{"compound": "Hf₂SnO₆", "space_group": "Immm, orthorhombic", "method": "SevenNet-l3i5 (machine-learned potential)", "formation energy per atom [eV/atom]": -2.8}
{"compound": "PdCuSn₈", "space_group": "C222, orthorhombic", "method": "DFT (LDA)", "density of states N(E) averaged over approximately E_F ± 0.2 eV [states/eV per atom]": 0.428}
{"compound": "Ba₃SrMo₄O₁₆", "space_group": "P1, triclinic", "system": "+1.5% biaxial strain in the (010) plane, other dimensions held", "method": "PET-OMAD-S (machine-learned potential)", "strain energy per atom [meV per atom]": 3.036, "average in-plane stress (tensile positive) [GPa]": 1.985}
{"compound": "PdSeS", "space_group": "P2₁/c, monoclinic", "system": "+0.5% uniaxial strain along [001]", "method": "r2SCAN+rVV10", "cell volume per atom [Å³/atom]": 21}
{"compound": "Ga₄P₂AsSb", "space_group": "Pmm2, orthorhombic", "method": "GFN1-xTB (tight binding)", "arithmetic mean of the Voigt and Reuss shear moduli [GPa]": 29.81, "VRH-averaged elastic modulus E [GPa]": 77.21, "Poisson's ratio (Voigt–Reuss–Hill average)": 0.295, "empirically estimated Vickers hardness [GPa]": 4.502, "polycrystalline longitudinal sound velocity [km/s]": 4.731, "transverse acoustic velocity v_T in polycrystalline form [km/s]": 2.552}
{"compound": "Ba₄MgZr₅O₁₅", "space_group": "Cmmm, orthorhombic", "method": "r2SCAN0", "theoretical energy band gap [eV]": 5.5}
{"compound": "YZr₂Ni₃Al₃", "space_group": "Ima2, orthorhombic", "method": "DFT (PBE)", "volumetric mass density [g/cm³]": 5.814, "average distance from each atom to its closest neighbor [Å]": 2.587, "lattice constant a [Å]": 7.124, "unit-cell edge length b [Å]": 12.12, "lattice parameter c [Å]": 6.988}
{"compound": "ZrWO₅", "space_group": "I4mm, tetragonal", "method": "DFT (LDA)", "lattice constant a [Å]": 5.272, "lattice parameter c [Å]": 9.694, "volumetric mass density [g/cm³]": 4.377, "average distance from each atom to its closest neighbor [Å]": 1.864, "minimum first-shell distance around Zr [Å]": 2.001, "d_max from Zr to its first coordination shell [Å]": 2.012}
{"compound": "B1 gallium nitride", "method": "DFT (PBEsol)", "cell volume per atom [Å³/atom]": 9, "observed": "GaN (P63mc): volume = 11.52 Å³/atom (diffraction)"}
{"compound": "HfSe2", "space_group": "Fm-3m", "method": "DFT (LDA)", "remark": "doubtful", "density of states N(E) averaged over approximately E_F ± 0.2 eV [states/eV per atom]": 0.301, "Fermi velocity averaged over the Fermi surface [10⁵ m/s]": 5.731}
{"compound": "Li₃LaPSb", "space_group": "P3m1, trigonal", "method": "SevenNet-0 (machine-learned potential)", "bulk modulus K [GPa]": 50}
{"compound": "ScAlSb₂", "space_group": "P4/mmm, tetragonal", "method": "DFT (PBEsol)", "cell volume per atom [Å³/atom]": 24}
{"compound": "CaMn₃Si₄O₁₂", "space_group": "Im-3, cubic", "method": "DFT (r2SCAN)", "largest on-site spin moment [Bohr magnetons]": 4.560}
{"compound": "ScAgTe₂", "space_group": "R3m, rhombohedral", "method": "DFT (LDA)", "remark": "doubtful: the gap is so narrow that the bands may be crossed or inverted", "theoretical energy band gap [eV]": 0.1}
{"compound": "ordered PtSn₀.₅Si₀.₅", "space_group": "Pmn2₁, orthorhombic", "system": "+2% biaxial strain in the (001) plane", "method": "DFT (r2SCAN)", "lattice constant a [Å]": 3.673, "unit-cell edge length b [Å]": 6.415, "lattice parameter c [Å]": 5.981, "volumetric mass density [g/cm³]": 12.65, "average distance from each atom to its closest neighbor [Å]": 2.531, "minimum first-shell distance around Pt [Å]": 2.447}
{"compound": "beta-antimony tetroxide", "space_group": "C2/c, monoclinic", "system": "+3% uniaxial strain along [100]", "method": "DFT (PBEsol)", "strain energy per atom [meV per atom]": 7.525, "uniaxial stress (tension positive) [GPa]": 6.164}
{"compound": "CoAg", "space_group": "P-6m2, hexagonal", "system": "spins ferromagnetic", "method": "SCAN", "total magnetic moment per atom [μB per atom]": 0.9}
{"compound": "CaCdZn2O4", "space_group": "Amm2", "method": "DFT (PBE)", "cell volume per atom [Å³/atom]": 15}
{"compound": "AlBiO₄", "space_group": "I-4, tetragonal", "method": "DFT (PBEsol)", "total energy with respect to the P3221 structure [meV per atom]": 21.16}
{"compound": "HfZrO4", "space_group": "P-4m2", "system": "-2% biaxial strain in the (001) plane", "method": "DFT (PBEsol)", "lattice constant a [Å]": 3.498, "lattice parameter c [Å]": 5.204, "volumetric mass density [g/cm³]": 8.704, "average distance from each atom to its closest neighbor [Å]": 2.047, "minimum first-shell distance around Zr [Å]": 2.053, "d_max from Zr to its first coordination shell [Å]": 2.053}
{"compound": "Ga₂B₃N₃Sb₂", "space_group": "Cm, monoclinic", "method": "DFT (PBE)", "density of states N(E) averaged over approximately E_F ± 0.2 eV [states/eV per atom]": 0.175}
{"compound": "VPtS₂Se₂", "space_group": "P2/m, monoclinic", "method": "DFT (LDA)", "remark": "doubtful: it includes the strain energy of another functional's geometry", "formation energy per atom [eV/atom]": -0.6}
{"compound": "Fe₄WTeO₁₂", "space_group": "Cmmm, orthorhombic", "method": "PET-OMat-S (machine-learned potential)", "cell volume per atom [Å³/atom]": 11}
{"compound": "CeYIr₆B₄", "space_group": "P6/mmm, hexagonal", "method": "MACE-MPA-0 (machine-learned potential)", "formation energy per atom [eV/atom]": -0.7}